First-principles data

[hybrid DFT (HSE06)] CuPS3 (P42/mnm), at 3 GPa: calculated band-gap energy = 2.26 eV; vs experiment: CuPS3 (P42/mnm) at ambient pressure: band gap = 2.2 eV (298 K, UV-vis diffuse reflectance)
[evGW@r2SCAN] triclinic AlSH (No. 1), with the lattice vectors of GaSH: calculated band-gap energy = 3.92 eV
[BLYP] trigonal HfMn3Ga8 (No. 156), at 3 GPa: calculated band-gap energy = 0.00 eV
[HSE06@PBE] HBr phase III (No. 36): calculated band-gap energy = 5.87 eV
[hybrid DFT (HSE06)] zeta phase FeZn13, (001) in-plane biaxial strain of +2.4%, no out-of-plane cell relaxation: calculated band-gap energy = 0.00 eV
[hybrid DFT (HSE06)] monoclinic HfTiZr2Pt2Si6 (No. 8): calculated band-gap energy = 0.00 eV
[DFT (PBEsol)] orthorhombic Pd2Ni3GeSi3 (No. 38): calculated band-gap energy = 0.00 eV
[optB88-vdW] V3Mo4 (I4/mmm): calculated band-gap energy = 0.00 eV
[PBEsol+DMFT] trigonal VHf3S4Te4 (No. 156), strained +3.6% in shear between [11-20] and [0001]: calculated band-gap energy = 0.00 eV
[GLLB-SC] cubic SnGe5N8 (No. 216): calculated band-gap energy = 3.01 eV
[hybrid DFT (HSE06)] monoclinic C2H7NS (No. 9): calculated band-gap energy = 4.87 eV
[HSE06+D3(BJ)] trigonal SnV2S5Te (No. 156), (0001) in-plane biaxial strain of +1.5%, no out-of-plane cell relaxation: calculated band-gap energy = 0.00 eV
[QSGW] tetragonal Hg2SnGeP4 (No. 82): calculated band-gap energy = 0.71 eV
[optB88-vdW] tetragonal IrCu3Al4 (No. 123): calculated band-gap energy = 0.00 eV
[hybrid DFT (HSE06)] trigonal Ge2Ga2S5 (No. 164): calculated band-gap energy = 0.00 eV
[DFT (PBEsol)] orthorhombic Mg4Sn3S7 (No. 44), at 2 GPa (remark: doubtful: the gap is so narrow that the bands may be crossed or inverted): calculated band-gap energy = 0.14 eV